Simulation summary

## Ba2CuO6Te [C2/m]
r2SCAN+rVV10 results
atomic volume: 14 A^3/atom
experiment: Ba2CuO6Te (I4/m): volume 13.50 Å³/atom (diffraction)

## silver iron sulfide [R3m, #160]
r2SCAN results
net magnetic moment μ: 0.0 μB/atom

## Cs$_2$NaScI$_6$ [Fm-3m, #225]
an optimally tuned hybrid (PBE-based, with a spin-orbit correction) results
calculated E$_g$^dir − E$_g$ (optimally tuned hybrid): 0.00 eV

## BaFeON [Cmcm]
r2SCAN+rVV10 results
ΔH$_f$: -1.5 eV per atom

## RbI$_2$Cl [P2$_1$3, #198]
r2SCAN+rVV10 results
ΔH$_f$: -1.1 eV per atom

## Ir$_3$O$_7$ [Immm, #71]
r2SCAN results
ΔH$_f$: -0.8 eV per atom

## F6Rb2Th [P-62m]
r2SCAN0 results
calculated bandgap energy: 10.0 eV

## sodium yttrium carbonate [P6$_3$/m, #176]
r2SCAN results
atomic volume: 12 A^3/atom

## Mn$_2$Ni$_2$Cu [I4mm, #107]
r2SCAN results
bulk modulus B$_0$: 160 GPa

## TiPtAl [P6$_3$/mmc, #194], NM calculation
r2SCAN results
shear elastic modulus: 53 GPa
modulus of elasticity: 145 GPa

## Ta$_4$Zn$_3$ [P6/mmm, #191]
r2SCAN results
bulk modulus B$_0$: 188 GPa

## Y$_2$CrO$_6$ [Ccce, #68]
r2SCAN results
volumetric mass density: 4.79 g/cc
E$_{hull}$ (compound itself excluded from the hull): -13 meV/atom
crystal binding energy relative to isolated atoms: 6.20 eV per atom

## AsCsP2Zn4 [P4/mmm]
HSE06 results
ΔH$_f$: -0.4 eV per atom

## Zr$_2$GeO$_6$ [P-1, #2]
PBE results
net magnetic moment μ: 0.0 μB/atom

## B$_2$S$_3$Cl$_2$ [P2$_1$, #4]
r2SCAN+D4 results
volumetric mass density: 1.79 g/cc
E$_{hull}$ (compound itself excluded from the hull): 3 meV/atom

## avogadrite (KBF4) [Pnma]
r2SCAN+rVV10 results
atomic volume: 13 A^3/atom
experiment: volume 13.97 Å³/atom (diffraction)

## Na$_3$V$_2$Te$_2$O$_{12}$ [P1, #1]
r2SCAN results
net magnetic moment μ: 0.1 μB/atom

## chromium(III) arsenate [I4$_1$md, #109], start: r²SCAN
G₀W₀@r2SCAN results
G0W0 quasiparticle band gap (r2SCAN starting point): 1.47 eV
spin-conserving E$_g$^dir (G0W0/r²SCAN): 2.00 eV
exchange splitting of the conduction band minimum from G0W0 on top of r2SCAN: 0.00 eV
valence band edge spin splitting (G0W0 on r2SCAN): 0.00 eV

## Gd$_2$N$_2$H [Cm, #8]
r2SCAN results
calculated min. direct gap: 1.24 eV

## hafnium oxysulfide [R-3m, #166]
r2SCAN results
volumetric mass density: 7.32 g/cc
E$_{hull}$ (compound itself excluded from the hull): 59 meV/atom
crystal binding energy relative to isolated atoms: 6.80 eV per atom

## Ba$_2$Zn$_3$Si$_2$O$_9$ [R3, #146]
r2SCAN results
calculated min. direct gap: 2.78 eV

## CuAuBr$_4$ [P1, #1]
r2SCAN+D4 results
volumetric mass density: 5.67 g/cc
E$_{hull}$ (compound itself excluded from the hull): 19 meV/atom

## Ce$_8$Re$_{13}$B$_{12}$ [R-3m, #166]
PBEsol results
probability of the Ce 4f⁰ configuration (Kondo model): 44 %
log10 of the Kondo temperature T$_K$ in K: 3.9
average 4f hybridisation strength Δ in the 3 eV window just below E$_F$: 216 meV

## K2PtH6 [Fm-3m]
HSE06 results
calculated bandgap energy: 5.0 eV

## Sr2HgPb [Fm-3m]
r2SCAN results
net magnetic moment μ: 0.0 μB/atom

## GdY$_2$AuO$_4$ [P4/mmm, #123]
PBE results
volumetric mass density: 7.06 g/cc
E$_{hull}$ (compound itself excluded from the hull): 211 meV/atom
crystal binding energy relative to isolated atoms: 6.31 eV per atom
DOS at E$_F$: 0.07 per eV per atom

## SrMn(PO$_4$)$_2$ [C2/m, #12]
r2SCAN+U results
maximum local magnetic moment: 2.54 μB
saturation magnetization: 0.00 T
energy by which FM order is favored over the best competing order: -5 meV per magnetic atom

## TlFe$_4$S$_4$ [I4/mmm, #139]
the learned potential PET-OMATPES, at its own relaxed structure and not DFT's results
volume of the structure optimised with an ML potential alone: 16.91 A^3/atom
formation energy after relaxation with a machine-learned potential only: -0.369 eV per atom
E$_{hull}$ (ML potential only, no DFT relaxation): 67 meV/atom

## ZrVF$_6$ [Fm-3m, #225]
PBE+U results
total (electronic + ionic) dielectric constant: 5

## VBr$_2$Cl [Fddd, #70]
a study of an altermagnet's splitting in HSE06 (with r2SCAN+U+rVV10's k-mesh correction) results
HSE06-calculated average altermagnetic (AM) splitting of opposite-spin bands: 0.046 eV

## Cs$_2$HgFe(CN)$_6$ [Fm-3m, #225]
r2SCAN+rVV10 results
net magnetic moment μ: 0.0 μB/atom

## TmPt$_3$ [Pm-3m, #221]
r2SCAN results
atomic volume: 17 A^3/atom
experiment: volume 16.48 Å³/atom (diffraction)